r2SCAN+D3(BJ) gives HfTaSe$_{4}$ (P-6m2) an average volume per atom of 23.3 Å³ per atom.
DFT-PBEsol predicts that Li5BiO (F-43m) has an average volume per atom of 17.0 Å³ per atom.
optB88-vdW predicts that WO$_{2}$ (P6$_{3}$/mmc) has an average volume per atom of 11.5 Å³ per atom. In the lab, WO2 (P21/c) shows a volume of 11.09 Å³/atom (diffraction).
DFT-PBE gives AuPtCs$_{2}$O$_{6}$ (Fm-3m) (5 GPa) an average volume per atom of 14.5 Å³ per atom.
PET-OMAD-S+D3(BJ) (machine-learned potential) predicts that PtKCsF$_{6}$ (F-43m) has an average volume per atom of 17.4 Å³ per atom.
GFN1-xTB (tight binding) gives Al$_{4}$Ga$_{2}$PAs$_{5}$ (P3m1) an average volume per atom of 22.3 Å³ per atom.
MACE-MPA-0 (machine-learned potential) predicts that VTaTiSi$_{6}$ (P2) ((001) plane strained biaxially by -2%) has an average volume per atom of 13.4 Å³ per atom.
PBE+D3(BJ) gives TiHf$_{2}$S$_{3}$Se$_{3}$ (P3m1) ((0001) plane strained biaxially by +2.4%) an average volume per atom of 22.6 Å³ per atom.